Computed values

Crystal  Symmetry  Functional  Result  measured
AgRhP2Se6  #163  HSE06  computed least direct gap 1.54 eV  -
cubic magnesium peroxide  -  r²SCANh  computed least direct gap 6.12 eV; density 3.34 g/cm³  density 3.3 g/cm³; MgO2 (Pa-3): optical gap 4.41 eV (nanostructure, UV-Vis absorption)